First-principles data

Measurements on MgCr2O4 (I41/amd) find a volume of 10.31 Å³/atom (diffraction). At the rigid-ion Morse (force field) level, magnesium chromite [I41/amd, tetragonal] (remark: doubtful) shows a volume of 10.6 A^3/atom.

According to rSCAN, HfWN2 [P-6m2, hexagonal] has a volume of 10.8 A^3/atom.

In the lab, unstrained SiO2 (P6222) shows a volume of 13.23 Å³/atom (diffraction). At the BKS (force field) level, silicon dioxide [P6222, hexagonal] (-3% (0001) biaxial strain) shows a volume of 13.5 A^3/atom.

At the DFT-PBE level, YRe2 [P63/mmc, hexagonal] shows a volume of 18.7 A^3/atom.

As measured, MgAg (Pm-3m) has a volume of 18.00 Å³/atom (diffraction). According to PET-OMAD-S (machine-learned potential), B2 MgAg [Pm-3m] has a volume of 17.7 A^3/atom.

According to MACE-MPA-0 (machine-learned potential), PtGe4 [P4/nbm, tetragonal] has a volume of 18.6 A^3/atom.

At the DFT-PBE level, cesium magnesium fluoride [Pm-3m, cubic] (uniaxial strain ε = -3% along [111]) shows a volume of 15.2 A^3/atom.

At the rigid-ion Morse (force field) level, MgZnAl4O8 [F-43m] (+3.6% biaxial strain in the (001) plane) shows a volume of 9.5 A^3/atom.

Measurements on TiMn2 (P63/mmc) find a volume of 13.38 Å³/atom (diffraction). According to DFT-PBE, C14 TiMn2 has a volume of 12.7 A^3/atom.

Experiment gives unstrained InAs (F-43m) a volume of 27.79 Å³/atom (diffraction). According to DFT-PBE, ZB indium(III) arsenide (uniaxial strain ε = -0.75% along [111]) has a volume of 29.7 A^3/atom.

At the DFT-PBEsol level, InGa5P3Sb3 [Cm] shows a volume of 24.9 A^3/atom.

According to MACE-MPA-0 (machine-learned potential), ordered Sn0.1Si0.4Ge0.5 [R3m, rhombohedral] has a volume of 23.1 A^3/atom.

At the PET-OMAD-S (machine-learned potential) level, Li2TaNbO6 [R3, rhombohedral] shows a volume of 10.5 A^3/atom.

Experimentally, unstrained Ru2Si3 (P-4c2) has a volume of 13.47 Å³/atom (diffraction). At the DFT-PBEsol level, tetragonal ruthenium sesquisilicide (-0.75% (001) biaxial strain) shows a volume of 13.5 A^3/atom.

According to DFT-PBEsol, K2Na2OI2 [I4/mmm] (+3.6% biaxial strain in the (001) plane) has a volume of 31.7 A^3/atom.

According to DFT-PBE, InGaAl2O6 [R3, rhombohedral] (uniaxial strain ε = +1.5% along [1-100]) has a volume of 10.2 A^3/atom.

As measured, PbSnO3 (Fd-3m) has a volume of 15.39 Å³/atom (diffraction). At the MACE-MPA-0 (machine-learned potential) level, PbSnO3 [R32] shows a volume of 15.4 A^3/atom.

According to SevenNet-0 (machine-learned potential), Sr2OBr2 [Cmmm] has a volume of 27.5 A^3/atom.

According to PET-MAD-S 1.6 (machine-learned potential), ordered PdSi0.25Ge0.75 [Pm, monoclinic] (under 10 GPa) has a volume of 14.8 A^3/atom.

According to PET-OMAD-S (machine-learned potential), ordered Hf0.25Ti0.75Si [Pm, monoclinic] (-0.75% (001) biaxial strain) has a volume of 15.0 A^3/atom.

According to DFT-PBEsol, K4ZnPAs [R3m, rhombohedral] has a volume of 34.5 A^3/atom.

At the DFT-PBE level, Cr2CN [R-3m, rhombohedral] (AFM, alternating (11-20) planes) shows a volume of 8.7 A^3/atom.

At the DFT-PBE level, Be2PdZnAl2 [Pm] shows a volume of 14.5 A^3/atom.

As measured, CuBr (F-43m) has a volume of 23.09 Å³/atom (diffraction). At the GFN1-xTB (tight binding) level, cuprous bromide [P63/mmc, hexagonal] shows a volume of 22.6 A^3/atom.

At the PET-OMAD-S (machine-learned potential) level, MgAl2S2Se2 [I41md] (+1.2% biaxial strain in the (001) plane) shows a volume of 20.4 A^3/atom.

Measurements on SiC (P63mc) find a volume of 10.34 Å³/atom (diffraction). According to rVV10, 2H-SiC [P63mc] has a volume of 10.7 A^3/atom.

According to CHGNet 0.3.0 (machine-learned potential), Si2CGe [P3m1, trigonal] has a volume of 14.6 A^3/atom.

When YAu (Pm-3m) is measured, the volume is 22.54 Å³/atom (diffraction). According to DFT-PBE, B2 YAu [Pm-3m, cubic] has a volume of 23.4 A^3/atom.

At the DFT (LDA) level, WSbI [P-6m2, hexagonal] shows a volume of 23.1 A^3/atom.

In the lab, PbTiO3 (P4mm) shows a volume of 12.63 Å³/atom (diffraction). At the DFT (LDA) level, PTO [R3m, rhombohedral] shows a volume of 12.0 A^3/atom.

According to PET-OMat-S+D3(BJ) (machine-learned potential), ordered Ge0.5Si2.5N4 [R-3m, rhombohedral] (+0.75% (0001) biaxial strain) has a volume of 8.7 A^3/atom.

According to DFT-PBE, Ba2Hf2O5S [I4/mmm, tetragonal] (uniaxial strain ε = -1.5% along [110]) has a volume of 16.3 A^3/atom.